Simulation summary

Task: estimate the r²SCAN result for Pt<sub>3</sub>P<sub>2</sub> (#115).
Answer: V/N 15.7 Å³ per atom

Task: estimate the r²SCAN result for wurtzite GaN (P63mc) (+3% biaxial strain in the (10-10) plane).
Answer: V/N 11.9 Å³ per atom
As measured, unstrained GaN (P63mc) has a volume of 11.52 Å³/atom (diffraction).

Task: estimate the HSE06 result for indium(III) oxide (#12) (uniaxial [100] strain of +3%).
Answer: V/N 12.4 Å³ per atom
In the lab, unstrained In2O3 (R-3c) shows a volume of 12.61 Å³/atom (diffraction).

Q: What does GGA-PBEsol give for CdAuCsTe<sub>2</sub> (#67)?
A: The V/N is 35.3 Å³ per atom.

Q: What does OFR2 give for ZrAlCN (#160)?
A: The V/N is 10.9 Å³ per atom.

Q: What does r²SCAN give for NiCuP (#216)?
A: The V/N is 12.5 Å³ per atom.

Q: What does GGA-PBEsol give for YHf2N3 (P-3m1)?
A: The V/N is 12.2 Å³ per atom.

Task: estimate the MACE-MPA-0 (machine-learned potential) result for Pb<sub>4</sub>HgS<sub>5</sub> (#166).
Answer: V/N 25.9 Å³ per atom

Q: What does GGA-PBEsol give for Ga<sub>5</sub>BN<sub>6</sub> (#156)?
A: The V/N is 10.5 Å³ per atom.

Task: estimate the r2SCAN+SOC result for Si<sub>2</sub>GeSn (#156).
Answer: V/N 24.2 Å³ per atom

Task: estimate the PET-OMAD-S (machine-learned potential) result for Ag<sub>3</sub>Pt (#221) (-1% equibiaxial strain in (111)).
Answer: V/N 15.9 Å³ per atom

Task: estimate the r²SCAN result for MnBa<sub>2</sub>TeO<sub>6</sub> (#225) (-1.5% equibiaxial strain in (001)) (remark: not the ground state).
Answer: V/N 13.7 Å³ per atom
Experimentally, unstrained MnBa2TeO6 (Fm-3m) has a volume of 13.82 Å³/atom (2 K, diffraction).